| formula | symmetry | system | measured | method | remark | result |
|---|---|---|---|---|---|---|
| K2MgGeO4 | I-4, #82 | - | - | BLYP+U | doubtful | orientationally averaged effective hole mass (harmonic average) 4.229 m₀ |
| Al6P5As | P-4m2, #115 | - | - | GGA-PBEsol | - | effective mass of electrons 0.31 m₀ |
| Lu3GaN | Pm-3m | - | - | r²SCAN | - | calculated band gap 0.00 eV |
| LaRh2In3 | P6/mmm, #191 | - | - | HSE | - | mean atomic volume 21.6 Å³/atom |
| LiBr (lithium bromide) | P42/mnm, #136 | - | LiBr (Fm-3m): volume 20.81 Å³/atom (diffraction) | GGA-PBEsol | - | mean atomic volume 25.5 Å³/atom |
| spinel zinc gallate | Fd-3m, #227 | - | - | GFN1-xTB (tight binding) | - | mean atomic volume 11.7 Å³/atom |
| RuCoAl | Cmcm, #63 | - | - | PET-OMat-S (machine-learned potential) | - | incompressibility 182 GPa |
| LaRhPdAu | Pmmm | - | - | PET-OMAD-S (machine-learned potential) | - | incompressibility 122 GPa |
| CaAuZn2Sn | I4mm, #107 | at the lattice parameters of CaAuZn2Ge | - | HSE12s | - | electronic density of states near the Fermi level (within about 0.2 eV) 0.320 states/eV per atom |
| MgZr3N | Pmmm, #47 | at 4 GPa | - | HSE | without LO-TO splitting | ω_max(Γ) 609 cm^-1 |
| Y3AlHf2N4 | Cm, #8 | - | - | HSEsol | - | calculated band gap 0.00 eV |
| Ag3Cu | Pm-3m | - | - | HSE | - | calculated band gap 0.00 eV |
| MgGeS2 | R-3m, #166 | - | - | GGA-PBEsol | - | mean atomic volume 18.6 Å³/atom |
| Gd2N | R-3m, #166 | - | - | r²SCAN | - | mean atomic volume 22.1 Å³/atom |
| Ti5Au | Cmmm | - | - | r²SCAN | - | electronic density of states near the Fermi level (within about 0.2 eV) 1.333 states/eV per atom |
| RbCl2F | P4/mmm, #123 | ε_[100] = +1%, uniaxial | - | r²SCAN | - | mean atomic volume 27.1 Å³/atom |
| Hf2SnS4Te2 | Cm, #8 | - | - | HISS | - | calculated band gap 0.00 eV |
| CdZn3Te4 | P-4m2, #115 | -1.6% (001) biaxial strain | - | HSE | - | calculated Eg (direct) 2.001 eV |
| TaRhNiMn | I-4m2, #119 | - | - | GGA-PBEsol | not the ground state | electronic density of states near the Fermi level (within about 0.2 eV) 0.956 states/eV per atom; average electron speed at the Fermi level 2.934 10⁵ m/s; spin polarization near the Fermi level -0.75 %; VRH shear modulus G 85.94 GPa; modulus of elasticity (Hill average) 226.8 GPa; elastic stiffness constant C11 244.2 GPa |
| GeSi11C2 | R3m, #160 | ε_[0001] = -0.8%, uniaxial | - | HSE | - | electronic density of states near the Fermi level (within about 0.4 eV) 0.034 states/eV per atom; energy difference ΔE with respect to the unstrained lattice 0.860 meV atom⁻¹; uniaxial stress (+ tensile, − compressive) -1.987 GPa |
| MgBi4O8 | P-1, #2 | +1% (001) biaxial strain | - | PET-OMAD-S+D3(BJ) (machine-learned potential) | - | energy difference ΔE with respect to the unstrained lattice 1.654 meV atom⁻¹; mean in-plane stress σ∥ (positive = tensile) 1.757 GPa |
| Ba2AgP | R3m, #160 | - | - | GGA-PBEsol | without LO-TO splitting | ω_max(Γ) 201 cm^-1 |
| CsY2TlSe4 | P-6m2, #187 | ε_[0001] = +1%, uniaxial | - | HSE | - | calculated Eg (direct) 3.026 eV |
| VPt2S3Se3 | P3m1, #156 | - | - | PBEsol+DMFT | - | max. long-lived d moment (PM state) 1.215 Bohr magnetons; max. instantaneous d moment 2.105 Bohr magnetons; quasiparticle mass enhancement 2.012 |